Formula	Symmetry	System	measured	Method	E_vac − E_CBM [eV]
alpha-PbF2	No. 62	(001) slab, slab thickness = 7.6 Å	-	HSE06@PBE	1.7
GaBNP	R3m	(11-20) surface, 9.6 Å film	-	DFT (PBE)	4.2
ZnTe	P63mc	(10-10) surface, 7.4 Å film	ZnTe (F-43m): electron affinity = 3.53 eV	DFT (PBEsol)	3.8
ordered Sc0.5In0.5N	No. 166	(11-20) slab, slab thickness = 6.5 Å	-	DFT (PBEsol)	3.9
ordered In0.5Ga0.5S	No. 31	(100) slab, slab thickness = 3.8 Å	-	DFT (PBEsol)	4.5
InGaZnO4	R3m	(11-20) surface, 8.3 Å film	-	hybrid DFT (HSE06)	4.2
β-Si3N4	-	(0001) slab, slab thickness = 7.3 Å	Si3N4 (amorphous): electron affinity = 2.1 eV	DFT (PBE)	3.9
θ-Al2O3	No. 12	(001) slab, slab thickness = 16.4 Å	Al2O3 (amorphous): electron affinity = 3 eV	DFT (PBEsol)	3.8